Calculated properties

With DFT (LDA), we obtain for trigonal AlZnAu2Li in #156 a density of states within about 0.2 eV of the Fermi level of 0.289 states/eV per atom. With r2SCAN+D3(BJ), we obtain for Hf2TaSe3Te3 in P3m1 (-1.5% biaxial strain in the (0001) plane) (remark: without LO-TO splitting) a highest zone-center phonon of 236 cm⁻¹. Calculations on monoclinic Pb3CaTe2Br4 in #6 with DFT (LDA) yield a hole mass (harmonic mean over directions) of 2.862 m_e. With HSEsol, we obtain for orthorhombic CuNi2Y2 in #71 a density of states within about 0.2 eV of the Fermi level of 0.423 states/eV per atom. Calculations on monoclinic LaCN2Cl in #11 with DFT (PBEsol) yield a lowest optical phonon at the zone centre (negative if imaginary) of 75.51 cm⁻¹, a mean electronic relative permittivity of 4.907 and a long-wavelength refractive index (mean over directions) of 2.215. Calculations on tetragonal Ga2SiSe in #122 with PET-MAD-S 1.6+D3(BJ) (machine-learned potential) yield a formation energy of -0.3 eV per atom. With QSGW, we obtain for rhombohedral MgCN2 in #166 a computed band gap of 7.2 eV. With HISS+SOC, we obtain for orthorhombic W2N in #58 (on the lattice of Nb2N) a density of states within about 0.2 eV of the Fermi level of 0.394 states/eV per atom. With DFT (r2SCAN), we obtain for rhombohedral IrTi3TaHf in #160 a density of 11.13 g/cm³, a mean distance to the nearest neighbour of 2.720 Å, a mean distance from Ta to its 16 nearest neighbours of 3.129 Å and a mean distance from Hf to its 16 nearest neighbours of 3.130 Å. Calculations on tetragonal Mo5Nb2Ta in #139 (-0.5% biaxial strain in the (001) plane) with rev-vdW-DF2 yield a density of states within about 0.2 eV of the Fermi level of 0.539 states/eV per atom, an energy relative to the unstrained cell of 1.124 meV/atom and a mean in-plane stress, positive in tension of -2.253 GPa. Calculations on orthorhombic HgPbSTe in #25 with PET-OMAD-S (machine-learned potential) yield a formation energy of -0.2 eV per atom. Calculations on tetragonal Sn8Cu2PdIn in #139 with optB86b-vdW (remark: doubtful: it includes the strain energy of another functional's geometry) yield a formation energy of -0.1 eV per atom. With hybrid DFT (HSE06), we obtain for CsCuSe in Cmcm (-2.4% uniaxial strain along [100]) a computed band gap of 2.8 eV. Calculations on Au3Cu in Pm-3m with SCAN yield a formation energy of -0.1 eV per atom. When Au3Cu (phase not stated) is measured, the formation enthalpy is -16.1 kJ/mol (298 K). With SevenNet-l3i5 (machine-learned potential), we obtain for monoclinic Y2Si2Se7 in #12 a lowest optical phonon at the zone centre (negative if imaginary) of -89.04 cm⁻¹. With CHGNet 0.3.0 (machine-learned potential), we obtain for tetragonal ordered BeS0.5Se0.5 in #115 (-1.6% uniaxial strain along [110]) an energy relative to the unstrained cell of 0.708 meV/atom and a uniaxial stress, positive in tension of -0.876 GPa. Calculations on monoclinic RhCu5Nb6 in #12 with hybrid DFT (HSE06) yield a density of states within about 0.4 eV of the Fermi level of 0.568 states/eV per atom and an energy of mixing from NbRh and NbCu in the P2/m structure of -5.290 meV/atom. Calculations on tetragonal GaCuHf4 in #97 with hybrid DFT (HSE06) yield a formation energy of -0.2 eV per atom. Calculations on LaLu3Se4F4 in Imm2 with DFT (PBEsol) yield an electron effective mass of 1.65 electron masses. Calculations on rhombohedral In2Sc2O in #166 with r2SCAN+rVV10 yield a volume of 19 Å³ per atom. With hybrid DFT (HSE06), we obtain for hexagonal CoNiTa in #194 a shear modulus (Hill average) of 50.42 GPa, a Young's modulus (Hill average) of 141.7 GPa, an elastic constant C11 of 349.3 GPa, an elastic constant C12 of 252.5 GPa, an elastic constant C13 of 156.4 GPa and an elastic constant C33 of 408.8 GPa. With rev-vdW-DF2, we obtain for LaSI in R-3m a lowest optical phonon at the zone centre (negative if imaginary) of 46.30 cm⁻¹, a mean lattice thermal conductivity at 300 K of 2.321 W/(m K), a lattice thermal conductivity across the c axis at 300 K of 3.138 W/(m K), a lattice thermal conductivity along the c axis at 300 K of 0.688 W/(m K) and a mean lattice thermal conductivity at 300 K with a single isotope of each element of 2.325 W/(m K). With GW (G₀W₀@PBEsol), we obtain for MgCd4Se4S in P1 a computed band gap of 1.7 eV. With hybrid DFT (HSE06), we obtain for HgPbS2 in Cm a formation energy of -0.3 eV per atom. With WC, we obtain for TaIrRhIn in I-4m2 (on the lattice of ZrIrRhIn) a computed band gap of 0.0 eV. With MACE-MPA-0 (machine-learned potential), we obtain for LiAgInCl3 in Imm2 (remark: doubtful: the cell and its end members may not have kept one structure) an energy of mixing from Li2InCl3 and Ag2InCl3 in the Immm structure of 4.735 meV/atom. With HISS, we obtain for orthorhombic Rh4Ti2SiGe in #65 (+1.5% biaxial strain in the (001) plane) a computed band gap of 0.0 eV. With DFT (PBEsol), we obtain for monoclinic SnCu5 in #5 a formation energy of 0.0 eV per atom. Calculations on trigonal Sn4HfS3Se7 in #156 with r2SCAN+D3(BJ) yield a computed smallest direct gap of 1.131 eV. With DFT (r2SCAN), we obtain for zincblende Si0.5Ge0.5 (at 1.5 GPa) (remark: without LO-TO splitting) a highest zone-center phonon of 423 cm⁻¹. As measured, Si0.5Ge0.5 (diamond-type random alloy, Fd-3m) has a highest zone-centre phonon of 490 cm⁻¹ (film, 300 K, Raman scattering). Calculations on monoclinic PtCu2Ir2 in #12 with DFT (r2SCAN) yield a density of 17.33 g/cm³, a mean distance to the nearest neighbour of 2.636 Å, a lattice constant a of 4.684 Å, a lattice constant b of 2.705 Å, a lattice constant c of 10.80 Å and a β of the conventional cell of 98.29 °. With DFT (r2SCAN), we obtain for ZrTaAlC in P63mc a phonon-limited resistivity at 300 K of 19 μΩ cm.